* Lu6WO12 (R-3, No. 148): r²SCAN band gap at 300 K in r2SCAN 2.02 eV
* CuAu-ordered copper indium disulfide: r²SCAN band gap at 300 K in r2SCAN 0.26 eV [lab value: CuInS2 (chalcopyrite, I-42d): band gap = 1.53 eV (single crystal, 300 K, spectroscopic ellipsometry)]
* Ba2AlSbO6 (Fm-3m, No. 225): r²SCAN band gap at 300 K in r2SCAN 1.73 eV
* rutile germanium(IV) oxide: r²SCAN band gap at 300 K in r2SCAN 1.97 eV [lab value: band gap = 4.68 eV (rutile, 10 K, optical absorption)]
* antiperovskite Ca3BiN (Pm-3m): r²SCAN band gap at 300 K in r2SCAN 0.73 eV
* alpha-BaCu2Se2: r²SCAN band gap at 300 K in r2SCAN 0.91 eV [lab value: optical gap = 1.8 eV (roughly, at room temperature, by optical transmission and diffuse reflectance, on a polycrystal)]
* scheelite-type CaMoO4 (I41/a): r²SCAN band gap at 300 K in r2SCAN 3.04 eV [lab value: band gap = 3.79 eV (tetragonal scheelite, powder, UV-vis diffuse reflectance)]
* corundum-type Mg4Ta2O9 (P-3c1, No. 165): r²SCAN band gap at 300 K in r2SCAN 4.03 eV
* Nowotny–Juza LiCdAs: r²SCAN band gap at 300 K in r2SCAN 0.34 eV
* Sr2CaO3 (P-3m1, No. 164): r²SCAN band gap at 300 K in r2SCAN 3.45 eV